First-principles data

Compound; Symmetry; System; Theory; Remark; Result; experiment
Ge₂SeTe; -; atomically thin sheet, uniaxially strained in-plane by +1%, normal to a shortest lattice vector; r2SCAN+rVV10; -; "hole mass (harmonic mean over directions) 0.152 m_e; energy relative to the unstrained cell 0.181 meV/atom; uniaxial stress, positive in tension 0.331 N/m"; -
NaYAsBr; R3m, rhombohedral; under biaxial strain of -1% in the (0001) plane; PBE; -; "energy relative to the unstrained cell 1.571 meV/atom; mean in-plane stress, positive in tension -0.823 GPa"; -
InAlO3; P63/mmc; +1% biaxial strain in the (0001) plane; PBEsol; -; strain normal to the (0001) plane -0.881 %; -
Fe₃Co₂Ni₇ intermetallic; Amm2, orthorhombic; -; MACE-MPA-0 (machine-learned potential); -; "shear modulus (Hill average) 98.20 GPa; Young's modulus (Hill average) 253.0 GPa"; -
tungsten molybdenum sulfide WMoS₄; P6̄m2, hexagonal; +2% biaxial strain in (0001), no Poisson relaxation; PBE+D3(BJ); -; theoretical band gap 0.62 eV; unstrained WMoS4 (alloy, P63/mmc): band gap 1.4 eV (photoluminescence at ambient conditions)
Mn2PAs; Pmc21; -0.75% biaxial strain in the (001) plane; PBE; -; "density of states within about 0.2 eV of the Fermi level 0.544 states/eV per atom; spin polarisation near the Fermi level -51.26 %; largest spin moment on one atom 1.684 μB; energy relative to the unstrained cell 1.439 meV/atom; mean in-plane stress, positive in tension -2.119 GPa"; -
Sc2GaAlN4; R3m; at 3 GPa; PBEsol; -; theoretical smallest direct gap 1.386 eV; -
niobium titanium oxide NbTi₃O₈; C222, orthorhombic; -; PBEsol; -; largest spin moment on one atom 0.030 μB; -
Li₂TaNbN₂Cl₂; P6̄m2, hexagonal; -; r2SCAN+D3(BJ)+SOC; doubtful: it includes the strain energy of another functional's geometry; formation energy -1.07 eV/atom; -
gallium telluride GaTe; -; atomically thin sheet, biaxially strained in plane by +0.8%; PET-OMat-S+D3(BJ) (machine-learned potential); -; "energy relative to the unstrained cell 1.063 meV/atom; mean in-plane stress, positive in tension 0.577 N/m"; -
lanthanum gold oxide LaAuO₂; R3̄m, rhombohedral; -; PBEsol; -; "density 7.999 g/cm³; lattice constant a 3.852 Å"; -
KLaHfBiO₆; F4̄3m, cubic; -; PBEsol; -; formation energy -2.40 eV/atom; -
barium zirconium lead oxide Ba₂ZrPbO₆; Fm3̄m, cubic; under biaxial strain of -3% in the (001) plane; r2SCAN+rVV10; doubtful; hole mass (harmonic mean over directions) 1.228 m_e; -
tantalum molybdenum nitride TaMoN₂; P4/mmm, tetragonal; -; TPSS; -; theoretical band gap 0.00 eV; -
niobium iron antimonide NbFeSb; F4̄3m, cubic; -; PET-OMat-S (machine-learned potential); -; volume 17.7 Å³/atom; -
Al₂PSb; P3m1, trigonal; -; PBE; -; bulk modulus 61 GPa; -